Within rSCAN, Ag2AlGaSSe3 [P1] is found to have a calculated lowest direct bandgap of 1.462 eV.
Within WC, Ba5As2OSe [P4/mmm] is found to have a calculated lowest direct bandgap of 0.537 eV.
In the lab, unstrained CdSe (P63mc) shows a hole mass of 0.6 m_e. In the lab, unstrained CdSe (zincblende, F-43m) shows a band gap of 1.7 eV (300 K). zincblende CdSe [F-43m] (+2.4% isotropic strain within the (110) plane) was studied in HSE06 hybrid DFT, where its calculated lowest direct bandgap equals 1.284 eV, its direction-averaged hole mass m_h (harmonic mean) equals 0.271 m_e, its energy difference ΔE with respect to the unstrained lattice equals 8.000 meV atom⁻¹ and its average in-plane normal stress (+ tensile, − compressive) equals 1.911 GPa.
Within PBEsol0, Pb2Zr3O8 [C2/m] is found to have a calculated lowest direct bandgap of 5.242 eV.
Within GGA-PBEsol, AgAlPbSe4 [I-4] is found to have a calculated lowest direct bandgap of 0.277 eV.
Within GGA-PBEsol, Pb4Cd3S3Se4 [R3m] is found to have a calculated lowest direct bandgap of 0.599 eV.
Within LC-ωPBE, C9H5N [P-1] (-0.75% biaxial strain in the (001) plane) is found to have a calculated lowest direct bandgap of 9.134 eV.
Measurements on unstrained GaSb (F-43m) find a band gap of 0.8 eV (80 K, optical absorption edge). Within DFT-LDA, zincblende GaSb (-0.8% isotropic strain within the (001) plane) (remark: doubtful: the gap is so narrow that the bands may be crossed or inverted) is found to have a calculated lowest direct bandgap of 0.077 eV.
zinc titanium oxide (Zn6TiO8) [Fm-3m] was studied in HSE06 hybrid DFT, where its calculated lowest direct bandgap equals 3.186 eV.
When Cd0.2Zn0.8Se (alloy, zincblende, F-43m) is measured, the band gap is 2.37 eV (film, 300 K, spectroscopic ellipsometry). cadmium zinc selenide (CdZn4Se5) [I-4m2] (with the lattice vectors of PbZn4Se5) was studied in MS2, where its calculated lowest direct bandgap equals 1.097 eV.
H2Ca2O3 [P-3m1] (uniaxial [11-20] strain of -0.8%) was studied in ωB97X, where its calculated lowest direct bandgap equals 10.44 eV and its median optical excitation energy equals 17.00 eV.
LiIn5S4Se4 [P-42m] (-1% uniaxial strain along [110]) was studied in GW (G0W0@HSE06), where its calculated lowest direct bandgap equals 2.484 eV.
Nb4Ir4Ga2BiSb [I-4] (+6.75% shear strain between [110] and [001]) was studied in TASK, where its calculated lowest direct bandgap equals 0.755 eV.
Pb4Sn2Se5Te [P3m1] was studied in HISS, where its calculated lowest direct bandgap equals 0.425 eV.
Within QSGW, LiCs2NF6 [Fm-3m] (under 6 GPa pressure) is found to have a calculated lowest direct bandgap of 6.299 eV.
Within r2SCAN meta-GGA, BeZn4Se5 [I-4] (on the lattice of BeCd4Se5) is found to have a calculated lowest direct bandgap of 1.491 eV.
gallium aluminum sulfide (GaAlS3) [Cmc21] was studied in HSE12, where its calculated lowest direct bandgap equals 4.006 eV and its median optical excitation energy equals 7.925 eV.
C26H10F4S4 [P21/c] (at 0.5 GPa) was studied in rev-vdW-DF2, where its calculated lowest direct bandgap equals 1.980 eV.
Within TASK, C4H9AsO4S [Pc] is found to have a calculated lowest direct bandgap of 5.143 eV.
Within MGGAC, YBiO4 [I41/amd] (on the lattice of YVO4) is found to have a calculated lowest direct bandgap of 2.050 eV.
SnS2O8 [C2/m] (under 2 GPa pressure) was studied in HSE06 hybrid DFT, where its calculated lowest direct bandgap equals 4.835 eV and its direction-averaged hole mass m_h (harmonic mean) equals 4.039 m_e.
Within DSH, C7H6Cl4N2O2 [Cc] (at 2 GPa) is found to have a calculated lowest direct bandgap of 5.415 eV.
In experiments on CsH (Fm-3m), the band gap is 4.4 eV (at zero pressure). Within WC, cesium hydride (CsH) [Pm-3m] (+2% isotropic strain within the (111) plane) is found to have a calculated lowest direct bandgap of 2.510 eV.
CH4N2S [P21212] (at 0.5 GPa) was studied in rVV10, where its calculated lowest direct bandgap equals 3.385 eV.